| Formula | Symmetry | Case | Theory | Remark | Result | measured |
|---|---|---|---|---|---|---|
| ZrMoSi | Pnma | - | mBEEF | doubtful: it includes the strain energy of another functional's geometry | E_form -0.70 eV atom⁻¹ | - |
| SnGe2SiTe5S3 | P1 | - | DFT (r2SCAN) | - | E_form -0.22 eV atom⁻¹ | - |
| hcp Sn | - | (0001) slab, 21.3 Å thin film | DFT-PBEsol | - | electronic DOS in a window of about ±0.2 eV centered on the Fermi energy 0.585 states/eV per atom | - |
| CaAl₂O₄ | P2₁/m | - | DFT (LDA) | - | calculated direct gap Eg,dir 5.035 eV | - |
| SnSi₃ | P1 | - | SCAN0 | - | calculated band gap 1.92 eV | - |
| Sc₃Si | Pnma | (010) slab, 12.6 Å thin film | DFT (r2SCAN) | - | calculated band gap 0.00 eV | - |
| LiScI₄ | C2/m | nanosheet, 2-layer | rVV10 | - | calculated direct gap Eg,dir 1.458 eV | - |
| SrLaAgSTe₂ | Cmcm | (010) slab, 21.6 Å thin film | DFT-PBEsol | - | CBM depth below vacuum 2.76 eV | - |
| Ba2CdSe2F2 | P-4m2 | neutral Se vacancy, 28-atom cell | vdW-DF | - | calculated widest band gap in the vicinity of the Fermi level 0.878 eV; calculated energy gap between occupied and unoccupied states 0.878 eV | - |
| hexagonal FeGe | - | (101̄1) slab, 4.8 Å thin film | HSE12s | - | calculated band gap 0.00 eV | bulk FeGe (hexagonal kagome (CoSn type), P6/mmm): band gap = 0 eV (metallic, no gap) |
| BaSO4 | Pnma | - | optB88-vdW | - | calculated band gap 6.26 eV | - |
| CaIrO3-type MgSiO₃ | - | (110) slab, 7.7 Å thin film | DFT-PBEsol | - | calculated band gap 2.82 eV | bulk MgSiO3 (enstatite, Pbca): band gap = 8.8 eV (300 K, normal-incidence specular reflectance) |
| La₄InTe₃ | I4/mmm | neutral Te vacancy (V_Te) (site 1 of 2), 32-atom simulation cell, with respect to the elemental phases | r2SCAN+D3(BJ) | - | formation energy E_f 4.83 eV | - |
| TiPt₂S₂Se₄ | P3̄m1 | neutral antisite Pt on the Ti sublattice (Pt_Ti), 36-atom simulation cell, with respect to the elemental phases | rVV10 | - | formation energy E_f 3.31 eV | - |
| Rh₃IrGe₄ | Pm | neutral interstitial C (Cᵢ), 32-atom simulation cell, with respect to the elemental phases | hybrid DFT (HSE06) | doubtful: it includes the strain energy of another functional's geometry | formation energy E_f 1.61 eV | - |
| Ga6P5Sb | Cm | - | DFT (r2SCAN) | - | mean atomic volume 21.6 A^3/atom | - |